| Formula | Space group | System | Theory | Remark | Result | expt. |
|---|---|---|---|---|---|---|
| Nb2NiAs | P21/m | - | PBEsol | without LO-TO splitting | highest Γ-point phonon frequency 315 cm^-1 | - |
| K2Ga3 | I4/mmm | - | HSE06 | - | theoretical electronic band gap 0.72 eV | - |
| ordered K2Na0.25Li0.75As | Imm2 | in the unit cell of K8NaLi3P4 | r2SCAN | - | average nearest-neighbor distance 3.064 Å; mean first-shell distance at the As site 3.072 Å | - |
| Sb2 Se2 Te1 | R-3m | - | DD-RSH-CAM+SOC | - | theoretical electronic band gap 0.52 eV | - |
| CaSnS2 | P4/mmm | - | HSE06 | - | theoretical electronic band gap 0.00 eV | - |
| Ba2 Bi1 Ca2 P1 S1 | I4mm | - | LDA | - | theoretical smallest direct gap 0.372 eV | - |
| Pd6Te5S | R32 | - | HSE06 | - | density of states N(E) averaged over approximately E_F ± 0.4 eV 0.420 states/eV per atom | - |
| SrCrMoO6 (strontium chromium molybdenum oxide) | Cm | - | HSE06 | - | net magnetization 0.22 μB per atom | - |
| Ag2S3 (silver sulfide) | R-3m | - | optPBE-vdW | - | V/N 18.6 Å³ per atom | - |
| Sc4BiS3 | I4/mmm | -2% uniaxial strain along [110] | PBEsol | - | density of states N(E) averaged over approximately E_F ± 0.2 eV 0.462 states/eV per atom; strain energy E_s 2.389 meV atom⁻¹; tension-positive uniaxial stress -1.927 GPa | - |
| K2CuAuCl6 (potassium copper gold chloride) | I4/mmm | (001)-plane biaxial strain: +1.5% | r2SCAN0 | doubtful: the step to a band edge, which was taken from another method's bands, may not hold here | theoretical electronic band gap 1.80 eV | - |
| Mn-Rh-Cu compound MnRh2Cu6 | C2/m | - | PBEsol+DMFT | - | largest local d moment surviving at long times in the paramagnet 3.499 μB; largest instantaneous d-shell magnetic moment 3.669 μB | - |
| Na2AlH5 (sodium aluminum hydride) | P4/mmm | - | SCAN | - | formation enthalpy -0.22 eV/atom | - |
| BeCdO2 (beryllium cadmium oxide) | I-42d | - | r2SCAN | - | Hill shear modulus 60.15 GPa; Hill Young's modulus E_H 159.3 GPa; single-crystal elastic constant C11 258.8 GPa; single-crystal elastic constant C12 124.0 GPa; single-crystal elastic constant C13 131.8 GPa | - |
| KPtF3 | Pm-3m | - | PBEsol | - | V/N 15.9 Å³ per atom | - |
| C8 Mo1 Si3 V4 | P3m1 | in the unit cell of Ta4MoSi3C8 | PBEsol | - | net magnetization 0.01 μB per atom | - |
| Ti-Al compound TiAl4 | I4/m | - | PBEsol | - | bulk modulus 99 GPa | - |
| V-W-Pd compound V5W3Pd4 | Imm2 | - | r2SCAN | - | density 11.74 g cm⁻³; average nearest-neighbor distance 2.608 Å; a 4.349 Å; cell parameter along the b axis 4.349 Å; cell length c 18.43 Å | - |
| Zr2NbSe2Te4 | P3m1 | - | rev-vdW-DF2 | - | density of states N(E) averaged over approximately E_F ± 0.2 eV 0.461 states/eV per atom | - |
| MgAg4P2 (magnesium silver phosphide) | P4_2/mnm | - | PBEsol | - | V/N 17.8 Å³ per atom | - |
| Mg4MnPd5 | P4/mmm | - | HSE06 | not the ground state | net magnetization 0.48 μB per atom | - |
| YFe2N6 | P6/mmm | - | WC | doubtful: it includes the strain energy of another functional's geometry | formation enthalpy -0.19 eV/atom | - |
| ordered W0.5Mo0.5IrRu2 | Amm2 | in the unit cell of WMoIr2Co4 | PBEsol | - | density of states N(E) averaged over approximately E_F ± 0.2 eV 0.562 states/eV per atom | - |
| C20H16Br4InS8Se8 | P-1 | pressure: 2 GPa | BEEF-vdW | - | density of states N(E) averaged over approximately E_F ± 0.4 eV 0.064 states/eV per atom | - |
| Co-Ir-Pd compound Co2IrPd | P2_1/m | - | PBEsol | - | net magnetization 1.01 μB per atom | - |
| Cd3AlGa2Bi3Te3 | Cm | Cm order with 56% unlike pairs | MS0 | - | theoretical electronic band gap 0.00 eV | - |
| Ti2Zr2O (titanium zirconium oxide) | P4/mmm | - | LAK | - | theoretical electronic band gap 0.00 eV | - |
| ordered Sc0.4In0.4Ga0.2N | R3m | - | AM05 | doubtful: it includes the strain energy of another functional's geometry | formation enthalpy -0.67 eV/atom | - |
| Ba2 Ge1 S2 Se2 | P2_1/m | - | r2SCAN | doubtful | CBM effective mass 0.65 m_e | - |
| Mo2IrCo5 | Amm2 | - | r2SCAN | - | net magnetization 0.47 μB per atom | - |
| Nb-W compound Nb3W5 | Im-3m | (001)-plane biaxial strain: -3.6% | PBEsol+DMFT | - | largest local d moment surviving at long times in the paramagnet 0.045 μB; largest instantaneous d-shell magnetic moment 1.697 μB; effective mass enhancement 1.024 | - |
| B1 plutonium antimonide | - | +2.25% (001) biaxial strain, out-of-plane dimension fixed | PBEsol | - | net magnetization 2.51 μB per atom | unstrained PuSb (Fm-3m): saturation moment per atom 0.34 μB (single crystal, 5 K, SQUID magnetization) |